DFT results

At the PBEsol level, Sr2RhO4 (I4/mmm) shows a density of states N(E) averaged over approximately EF ± 0.2 eV of 0.467 states/eV per atom, a spin polarization near EF of -31.98 % and a largest local magnetic moment (spin contribution) of 0.615 Bohr magnetons.
At the rev-vdW-DF2 level, WMoS2Se2 (P-6m2, no. 187) (biaxial ε∥ = -0.5%, (0001) plane) shows an E(ε) − E(0) of 0.746 meV atom⁻¹ and a mean biaxial stress (tension positive) of -1.254 GPa.
According to PBE, Fe3CoB2 (Fmm2, no. 42) (+2.4% [010] uniaxial strain) has a net magnetization of 1.10 μ_B/atom.
According to PET-OMat-S (machine-learned potential), LiMgPdSn (F-43m, no. 216) (remark: without LO-TO splitting) has a top zone-centre optical mode of 332 cm^-1.
At the LDA level, L12 scandium trialuminide (Pm-3m, no. 221) (biaxial ε∥ = +1.5%, (001) plane) (remark: without LO-TO splitting) shows a top zone-centre optical mode of 337 cm^-1.
At the PBE level, Ba2ZrTiO6 (P4mm, no. 99) (-2% [100] uniaxial strain) shows a calculated energy gap of 2.52 eV. In the lab, unstrained Ba2ZrTiO6 (alloy, Pm-3m) shows a band gap of 3.3 eV (diffuse reflectance).
According to SCAN, ZrGeO4 (Cmmm) has a calculated energy gap of 1.91 eV.
At the PBE level, RuFe2Pd (P4/mmm, no. 123) ((001) biaxial strain, ε∥ = -2.4%, ε⊥ = 0) (remark: doubtful) shows a density of states N(E) averaged over approximately EF ± 0.4 eV of 1.246 states/eV per atom, a largest local magnetic moment (spin contribution) of 2.862 Bohr magnetons, an E(ε) − E(0) of 20.57 meV atom⁻¹ and a mean biaxial stress (tension positive) of -10.20 GPa.
At the PET-MAD-S 1.6 (machine-learned potential) level, Cu2NbN2Br (P-6m2, no. 187) (biaxial ε∥ = +4.5%, (10-10) plane) shows an E(ε) − E(0) of 37.02 meV atom⁻¹ and a mean biaxial stress (tension positive) of 9.667 GPa.
According to PBE, gamma-titanium monoaluminide (external pressure of 6 GPa) has a ρλ figure of merit for basal-plane transport of 7.924 10⁻¹⁶ Ω m² and a c-axis resistivity scaling figure of merit (ρ0λ) of 10.01 10⁻¹⁶ Ω m².
At the HSE06@PBE level, InGaAl2N4 (P-6m2, no. 187) shows a calculated lowest direct bandgap of 2.889 eV.
According to PBE, GeTiO3 (Pm-3m, no. 221) has a lowest zone-center optical phonon frequency (negative if imaginary) of -235.2 cm^-1, a mean electronic dielectric constant ε∞ of 9.654, a directionally averaged long-wavelength refractive index of 3.107 and an optical anisotropy Δn (ne − no) of 0.000.
At the r2SCAN+D3(BJ) level, β-hafnium chloronitride shows a mean electronic dielectric constant ε∞ of 4.862.
According to MACE-MPA-0 (machine-learned potential), TiMoCN (P3m1, no. 156) has an elastic tensor component C44 of 85.59 GPa, a Poisson's ratio from the Hill-averaged bulk and shear moduli of 0.338, a polycrystalline P-wave velocity of 8.281 km/s, a transverse sound velocity vt of the polycrystalline aggregate of 4.100 km/s and a Debye temperature ΘD from the average sound velocity of 630.6 K.
According to PET-OMAD-S (machine-learned potential), Ga5P2As3 (Imm2, no. 44) has an atomic volume of 21.6 Å³/atom.
According to rev-vdW-DF2, Si2CGe (P3m1, no. 156) (+1.5% [1-100] uniaxial strain) has a calculated energy gap of 0.00 eV.
According to PBE, lead zirconate titanate 50/50 (P4/mmm, no. 123) (external pressure of 12 GPa) has a cell length a of 4.012 angstrom, a length of lattice vector c of 7.946 angstrom, a density of 8.431 g/cm³, a mean NN distance of 2.122 angstrom, a min. Pb–1NN distance of 2.756 angstrom and a distance from Pb to its farthest first-shell neighbor of 2.893 angstrom.
According to PET-MAD-S 1.6 (machine-learned potential), B3PAs2 (Imm2, no. 44) has an atomic volume of 13.0 Å³/atom.
At the PBE level, marcasite-type ruthenium diarsenide (-0.75% [010] uniaxial strain) shows an electron band mass of 0.72 m₀.
According to r2SCAN, Rb2CsScF6 (I4/m, no. 87) has a cell length a of 6.497 angstrom, a length of lattice vector c of 9.703 angstrom, a density of 3.753 g/cm³ and a mean NN distance of 2.273 angstrom.
According to PET-MAD-S 1.6 (machine-learned potential), ZrTaC2 (P4/mmm, no. 123) (biaxial ε∥ = +0.8%, (001) plane) has an E(ε) − E(0) of 2.811 meV atom⁻¹ and a mean biaxial stress (tension positive) of 4.596 GPa.
At the r2SCAN level, BaSrZrTiO6 (Pmm2) (+1.5% biaxial strain in the (001) plane) shows an E(ε) − E(0) of 6.036 meV atom⁻¹ and a mean biaxial stress (tension positive) of 4.659 GPa.
At the PBEsol level, Ce2TeS (P4/mmm, no. 123) (biaxial ε∥ = +0.5%, (100) plane) shows an atomic volume of 26.6 Å³/atom.
According to rev-vdW-DF2, SnGeSb4Te8 (C2/m) (+2% biaxial strain in the (100) plane) has a cell length a of 26.93 angstrom, a unit-cell edge length b of 4.416 angstrom, a length of lattice vector c of 7.668 angstrom, a density of 6.218 g/cm³, a mean NN distance of 3.049 angstrom and a min. Sb–1NN distance of 3.025 angstrom.